- Sb3O4I (space group P4/mmm): MACE-MPA-0 (machine-learned potential) (remark: without LO-TO splitting) highest Γ-point phonon frequency 461 cm-1
- TaVPd2Al2 (space group P-4m2, #115): MACE-MPA-0 (machine-learned potential) (remark: without LO-TO splitting) highest Γ-point phonon frequency 273 cm-1
- Ti6GaAs2 (space group P-62m, #189): HSE06 (remark: without LO-TO splitting) highest Γ-point phonon frequency 350 cm-1
- Zr2Pt2PbSi (space group R3m, #160): PBEsol (remark: without LO-TO splitting) highest Γ-point phonon frequency 286 cm-1
- Ta2MnRu (space group Fm-3m): r2SCAN (remark: without LO-TO splitting) highest Γ-point phonon frequency 238 cm-1
- CO2 (space group Pa-3), at 4 GPa: HSE06+D3 (remark: without LO-TO splitting) highest Γ-point phonon frequency 2478 cm-1; vs experimental value: CO2 (alpha-CO2 (cubic), Pa-3): highest zone-centre phonon = 2344 cm⁻¹ (film, 65 K, infrared transmission spectroscopy)
- Fe2Ga3 (space group P-3m1): HSEsol (remark: without LO-TO splitting) highest Γ-point phonon frequency 289 cm-1
- CaZnO2 (space group Cmcm, #63): rigid-ion Morse (force field) (remark: without LO-TO splitting) highest Γ-point phonon frequency 763 cm-1
- SnPbYI7 (space group Cm, #8): r2SCAN (remark: without LO-TO splitting) highest Γ-point phonon frequency 182 cm-1
- SrMgO2 (space group P4/nmm): rigid-ion Morse (force field) (remark: without LO-TO splitting) highest Γ-point phonon frequency 675 cm-1
- CGe8Si3 (space group P3m1, #156): PET-OMAD-S (machine-learned potential) (remark: without LO-TO splitting) highest Γ-point phonon frequency 610 cm-1
- Zr4S2Se5Te (space group P3m1, #156): rVV10 (remark: without LO-TO splitting) highest Γ-point phonon frequency 294 cm-1
- RhSi2 (space group Fm-3m, #225): PBEsol (remark: without LO-TO splitting) highest Γ-point phonon frequency 291 cm-1
- ZrHfGe2O8 (space group Immm, #71), at p = 5 GPa: r2SCAN (remark: without LO-TO splitting) highest Γ-point phonon frequency 839 cm-1
- GdAgO (space group P4/nmm): PBEsol (remark: without LO-TO splitting) highest Γ-point phonon frequency 513 cm-1
- ScInAlN3 (space group P3m1, #156), at p = 8 GPa: PBEsol (remark: without LO-TO splitting) highest Γ-point phonon frequency 690 cm-1
- IrPdCuAl (space group F-43m, #216), +1% strain applied along the [110] axis: PBEsol (remark: without LO-TO splitting) highest Γ-point phonon frequency 303 cm-1
- LaScCu2O2Te2 (space group P4mm, #99), keeping the LuScCu2O2Te2 lattice: PBEsol (remark: without LO-TO splitting) highest Γ-point phonon frequency 493 cm-1
- MoSi2-type Au2Al, -0.5% (001) biaxial strain: LDA (remark: without LO-TO splitting) highest Γ-point phonon frequency 225 cm-1
- W2Mo3 (space group R-3m, #166): PET-OMat-S (machine-learned potential) (remark: without LO-TO splitting) highest Γ-point phonon frequency 236 cm-1
- CsCl3 (space group R-3m): r2SCAN (remark: without LO-TO splitting) highest Γ-point phonon frequency 268 cm-1
- FrRbAg2Te2 (space group P-3m1): r2SCAN (remark: without LO-TO splitting) highest Γ-point phonon frequency 128 cm-1
- BaPtZnIn (space group R3m, #160), +1.5% strain applied along the [0001] axis: PET-OMAD-S (machine-learned potential) (remark: without LO-TO splitting) highest Γ-point phonon frequency 185 cm-1
- SnHf2SiO8 (space group C2/m): PET-OMat-S (machine-learned potential) (remark: without LO-TO splitting) highest Γ-point phonon frequency 782 cm-1
- Hf2Mo3Pt (space group R-3m, #166): HSE06 (remark: without LO-TO splitting) highest Γ-point phonon frequency 290 cm-1
- Cu2ZrP2 (space group P-3m1, #164): r2SCAN (remark: without LO-TO splitting) highest Γ-point phonon frequency 350 cm-1
- AuCu3Zn4 (space group P4/mmm, #123), shear strain of +3% between the [100] and [001] directions: PBEsol (remark: without LO-TO splitting) highest Γ-point phonon frequency 220 cm-1
- Rb2HgO2 (space group I4/mmm, #139): PBEsol (remark: without LO-TO splitting) highest Γ-point phonon frequency 614 cm-1
- Co2TaAl3 (space group Cmmm): HISS (remark: without LO-TO splitting) highest Γ-point phonon frequency 417 cm-1
- r-BN, at p = 1.5 GPa: r²SCAN+rVV10 (remark: without LO-TO splitting) highest Γ-point phonon frequency 1371 cm-1; vs experimental value: BN (rhombohedral, ABC stacking, R3m) at ambient pressure: highest zone-centre phonon = 1366 cm⁻¹ (powder, Raman spectroscopy)
- Pb5Au2O8 (space group I4/mmm, #139), keeping the Ba5Au2O8 lattice: r2SCAN (remark: without LO-TO splitting) highest Γ-point phonon frequency 500 cm-1
- KLiPdF6 (space group P312, #149): PBEsol (remark: without LO-TO splitting) highest Γ-point phonon frequency 599 cm-1